Calculated properties

When HfC (Fm-3m) is measured, the bulk modulus is 241 GPa (298 K). We ran LAK on rock-salt HfC (Fm-3m) and found that its bulk modulus B$_0$ is 249 GPa.

We ran MS2 on YCu$_2$ (No. 74) and found that its bulk modulus B$_0$ is 90 GPa.

In the lab, Ti3SiC2 (P63/mmc) shows a bulk modulus of 206 GPa (MAX phase). When Ti$_3$SiC$_2$ (No. 194) is calculated with HSE06 hybrid DFT, the bulk modulus B$_0$ is 205 GPa.

As measured, TbB4 (P4/mbm) has a bulk modulus of 176.1 GPa (powder, 295 K, diamond-cell XRD to 10 GPa). We ran optB88-vdW on TbB$_4$ (No. 127) and found that its bulk modulus B$_0$ is 182 GPa.

In the lab, CuMnO2 (C2/m) shows a bulk modulus of 116 GPa (monoclinic distorted delafossite, powder, synchrotron XRD in diamond anvil cell). We ran r²SCAN+U, Reuss's bound, as under hydrostatic pressure on CuMnO$_2$ (No. 12) and found that its bulk modulus B$_0$ is 112 GPa.

Measurements on SrO (Fm-3m) find a bulk modulus of 87.3 GPa (298 K, adiabatic). When rock salt SrO (No. 225) is calculated with GGA-PBEsol, the bulk modulus B$_0$ is 94 GPa.

Experimentally, NaSi3BO8 (P-1) has a bulk modulus of 69.8 GPa (triclinic feldspar, B ordered in T1o, single crystal, 300 K, high-pressure single-crystal X-ray diffraction). We ran HSE06 hybrid DFT on NaSi3BO8 (P-1) and found that its bulk modulus B$_0$ is 73 GPa.

In experiments on Ba2YCu3O7 (Pmmm), the bulk modulus is 125 GPa (adiabatic; optimal oxygen content, O7-δ). We ran optB86b-vdW on Ba$_2$YCu$_3$O$_7$ (No. 47) and found that its bulk modulus B$_0$ is 125 GPa.